[DFT-PBEsol] Al2Fe3Si (P-3m1, No. 164), +2% biaxial strain parallel to (0001): net moment = 0.2 μB/atom
[SOGGA] Ni2PdCo5 (R3m, No. 160): net moment = 1.2 μB/atom
[DFT-PBEsol] TiCo4Al3 (I4/mmm), at 12 GPa: net moment = 0.1 μB/atom
[DFT-PBEsol] CrCa2O4 (I4/mmm, No. 139), FM state: net moment = 0.3 μB/atom
[DFT-HSE06] Fe2LuSrO5 (P4/mmm, No. 123): net moment = 1.0 μB/atom
[mBEEF] Cu2Ag2O3 (I41/amd, No. 141) (remark: doubtful): net moment = 0.3 μB/atom
[WC] WIr2Co (Amm2): net moment = 0.1 μB/atom
[DFT-PBEsol] TiHfBr6 (P-31m, No. 162) (remark: doubtful: the k-mesh, or the interpolation on it, may be too coarse): net moment = 0.1 μB/atom
[OFR2] manganic fluoride (Pm-3m, No. 221), FM state: net moment = 1.0 μB/atom
[DFT-PBEsol] MnAgSi (P4/nmm, No. 129): net moment = 0.7 μB/atom
[DFT-HSE06] PtFe2B2 (P4/mbm, No. 127): net moment = 1.2 μB/atom
[DFT-r2SCAN] CaCoAuSi2 (I-4m2): net moment = 0.3 μB/atom
[DFT (LDA)] TaCr3Ag2S8 (R-3m, No. 166), up-up-down magnetic order: net moment = 0.2 μB/atom
[AM05] In4Mn3PdY2 (P-4m2, No. 115): net moment = 1.1 μB/atom
[DFT-HSE06] VTiHf2O8 (Pmm2, No. 25), under 4.5 GPa: net moment = 0.1 μB/atom
[DFT-HSE06] Fe2LiB2 (I4/mmm, No. 139): net moment = 0.0 μB/atom
[DFT-PBEsol] AuNi2Pd9 (P4/mmm, No. 123): net moment = 0.3 μB/atom
[r²SCAN+rVV10] NbVS2Se2 (P-3m1): net moment = 0.2 μB/atom
[DFT-PBEsol] spinel Cr2CuSe4, -1.5% uniaxial deformation along [111]: net moment = 0.7 μB/atom; vs measured: unstrained Cr2CuSe4 (Fd-3m): saturation moment per atom = 0.7243 μB (single crystal, saturation magnetization)
[r²SCAN-L] FeNi4Zn3 (P4/mmm): net moment = 0.4 μB/atom
[PBEsol+U] CrAlF6 (P4/mmm), spins up-up-down: net moment = 0.1 μB/atom
[rev-vdW-DF2] TaFeTe3 (P21/m, No. 11), FM state: net moment = 0.4 μB/atom
[vdW-DF-cx+SOC] Al3Co4Nb2 (P-3m1, No. 164): net moment = 0.4 μB/atom
[DFT-r2SCAN] Pt3Ni4 (R3): net moment = 0.6 μB/atom
[DFT-PBEsol] Fe2Pd8Ru (C2/m): net moment = 0.8 μB/atom
[r²SCAN+rVV10+SOC] C10H22MnN4O16P4 (P-1): net moment = 0.1 μB/atom
[r²SCAN+rVV10] VZrHf2N4 (Pmmm, No. 47): net moment = 0.3 μB/atom
[DFT (LDA)] Ni5Pu (P6/mmm, No. 191): net moment = 0.5 μB/atom
[DFT-r2SCAN] RuY6O12 (R-3, No. 148): net moment = 0.1 μB/atom
[DFT-r2SCAN] Al4PtNiCo10 (Imm2, No. 44) (remark: doubtful: the cells may be in different spin or electronic states, so their differences needn't come from the stated change): net moment = 0.9 μB/atom
[MGGAC] SnMn2 (P-62m, No. 189), ferromagnetic (0001) sheets with alternating magnetization: net moment = 0.0 μB/atom; vs measured: SnMn2 (P63/mmc): saturation moment per atom = 0.9 μB
[DFT-PBEsol] Co5Mo (Cmmm, No. 65), +3% biaxial strain parallel to (100): net moment = 0.8 μB/atom